{"compound": "LaIr5", "space_group": "P6/mmm", "method": "LAK", "volume [A^3/atom]": 18, "observed": "volume 17.63 Å³/atom (diffraction)"}
{"compound": "Al2PAs", "space_group": "Pm", "method": "PBE+D3", "hole effective mass (harmonic mean over directions) [m_0]": 0.286}
{"compound": "awaruite (Ni3Fe)", "method": "CHGNet 0.3.0 (machine-learned potential)", "longitudinal wave speed c_L in a polycrystal [km s⁻¹]": 4.416, "polycrystalline shear wave velocity [km s⁻¹]": 2.129, "Θ_D (elastic) [K]": 321.1, "observed": "Ni3Fe (phase not stated): Debye temperature 400 K (calorimetric, approximate value, specific heat)"}
{"compound": "ordered Zr0.4Ti0.6N", "space_group": "R-3m", "system": "under uniaxial strain of +1% in the [1-100] direction", "method": "PET-OMat-S (machine-learned potential)", "volume [A^3/atom]": 11}
{"compound": "Al4C2Ge", "space_group": "R3m", "method": "LDA", "volume [A^3/atom]": 14}
{"compound": "TiSn2S3Se3", "space_group": "P3m1", "method": "LAK", "calculated smallest direct gap [eV]": 0.520}
{"compound": "NbMoSe4", "system": "2D form, -0.8% in-plane biaxial strain", "method": "r2SCAN", "work function [eV]": 5.6}
{"compound": "K5Cd2As3", "space_group": "I4/mmm", "method": "HSE06", "calculated smallest direct gap [eV]": 0.196}